[MACE-MPA-0 (machine-learned potential)] tetragonal YPdAgGe₂ (I-4m2): bulk modulus = 93 GPa
[DFT-r2SCAN] tetragonal LuRuIrGa₂ (I-4m2): density of states within about 0.2 eV of the Fermi level = 0.283 states/eV per atom, Drude plasma energy (mean over directions) = 2.411 eV, Drude plasma energy (in the basal plane) = 2.607 eV, Drude plasma energy (along c) = 1.958 eV, resistivity times mean free path, ρλ (mean over directions) = 36.86 10⁻¹⁶ Ω m², resistivity times mean free path, ρλ (in the basal plane) = 31.53 10⁻¹⁶ Ω m²
[mBEEF] trigonal LaScCu₂O₄ (P-3m1) (remark: doubtful): electron effective mass = 1.38 electron masses
[PET-OMat-S (machine-learned potential)] tetragonal Ti₂Co (I4/mmm), at 2 GPa: lowest optical phonon at the zone centre (negative if imaginary) = 184.9 cm⁻¹
[CHGNet 0.3.0 (machine-learned potential)] monoclinic ZrNbSi₂O₇ (C2) (remark: without LO-TO splitting): highest zone-center phonon = 1039 cm⁻¹
[DFT-PBEsol] TaHf2Mo3Al2 (C2): bulk modulus = 175 GPa
[WC] tetragonal ordered ZnS₀.₂₅Se₀.₂₅Te₀.₅ (I-42m) (remark: doubtful: it includes the strain energy of another functional's geometry): formation energy = -0.54 eV per atom
[HSE06@PBE] rosiaite-type CaSb₂O₆: calculated smallest direct gap = 4.855 eV
[optPBE-vdW] tetragonal SrIrCoSi₂ (I-4m2): formation energy = -0.68 eV per atom
[DFT-PBEsol] Al5InAs6 (P-31m): lowest optical phonon at the zone centre (negative if imaginary) = 59.50 cm⁻¹
[DD-r2SCANH] monoclinic Sr₂SiO₄ (P2₁/m): calculated smallest direct gap = 8.178 eV
[DFT (LDA)] trigonal V₂TiSiC₄ (P3m1), +2.25% uniaxial strain along [0001]: density of states within about 0.2 eV of the Fermi level = 0.564 states/eV per atom, energy relative to the unstrained cell = 4.387 meV/atom, uniaxial stress, positive in tension = 5.708 GPa
[revTPSS] CsZnInBr6 (P312) (remark: doubtful: it includes the strain energy of another functional's geometry): formation energy = -1.16 eV per atom
[DFT-r2SCAN] monoclinic CsRb₂InBr₄ (P2/m), +2.4% uniaxial strain along [010]: volume = 42.3 Å³ per atom
[vdW-DF2] BaCaAg4Sn4 (Cmmm): calculated band gap = 0.00 eV
[DFT-HSE06] chalcostibite CuSbS₂, -1.6% biaxial strain in the (001) plane: lowest optical phonon at the zone centre (negative if imaginary) = 33.28 cm⁻¹
[rVV10] trigonal Pb₂ZnI₆ (P-31m), on the lattice of Pb2CdI6: lowest optical phonon at the zone centre (negative if imaginary) = 12.32 cm⁻¹
[M11-L] orthorhombic AgNCO (Cmcm), +2% biaxial strain in the (100) plane: calculated band gap = 2.48 eV; vs measured: unstrained AgNCO (Cmcm): optical gap 4.0 eV (optical)
[PET-OMAD-S (machine-learned potential)] MgHf2C (R-3m): shear modulus (Hill average) = 58.61 GPa, Young's modulus (Hill average) = 144.7 GPa, elastic constant C11 = 229.1 GPa, elastic constant C12 = 53.26 GPa, elastic constant C13 = 32.71 GPa, elastic constant C33 = 145.5 GPa
[DFT-PBEsol] Ta2Nb2AsN3 (Pmm2), -0.8% biaxial strain in the (001) plane: volume = 12.1 Å³ per atom
[DFT (LDA)] tetragonal Ti₂VWN₂ (P4mm): density of states within about 0.2 eV of the Fermi level = 0.652 states/eV per atom
[DFT-PBEsol] La2BiO2 (I4/mmm), +1.6% biaxial strain in the (001) plane, other dimensions held: density of states within about 0.2 eV of the Fermi level = 0.163 states/eV per atom, energy relative to the unstrained cell = 6.002 meV/atom, mean in-plane stress, positive in tension = 2.526 GPa
[PET-OMat-S (machine-learned potential)] tetragonal MgGa₂Te₄ (I-4): volume = 33.5 Å³ per atom
[DFT-r2SCAN] cubic Ti₂WPt (Fm-3m): electron-phonon coupling constant λ = 0.103, electrons' mean free path at 300 K = 23.04 nm
[DFT-PBEsol] tetragonal AgCu₂Br₄ (I-4): density of states within about 0.2 eV of the Fermi level = 0.910 states/eV per atom, shear modulus (Hill average) = 7.58 GPa, Young's modulus (Hill average) = 20.05 GPa, elastic constant C11 = 23.66 GPa, elastic constant C12 = 15.41 GPa, elastic constant C13 = 16.68 GPa
[PBEsol+DMFT] tetragonal La₂TiNbGe₂ (P-4m2): largest lasting moment of a d shell in the paramagnet = 0.200 μB, largest instantaneous moment of a d shell = 1.761 μB, mass enhancement of the quasiparticles = 1.077
[DFT-HSE06] orthorhombic ordered Cd₀.₂Hg₀.₆Zn₀.₂Se (Imm2), at 4 GPa: calculated band gap = 0.68 eV
[DFT-PBEsol] tetragonal RbKTe (P4/nmm): lowest optical phonon at the zone centre (negative if imaginary) = 40.48 cm⁻¹, mean electronic relative permittivity = 3.983, long-wavelength refractive index (mean over directions) = 1.996
[TPSS] tetragonal CsBaBr₃ (I4/mcm): volume = 47.9 Å³ per atom
[DFT-PBEsol] rhombohedral SnGe₂C (R3m): lowest optical phonon at the zone centre (negative if imaginary) = 71.77 cm⁻¹
[DFT-HSE06] tetragonal Sc₄YN₅ (I4/m): calculated smallest direct gap = 1.695 eV
[DFT-HSE06] orthorhombic Ag₂HfSeTe₂ (Cmc2₁) (remark: doubtful): electron effective mass = 0.43 electron masses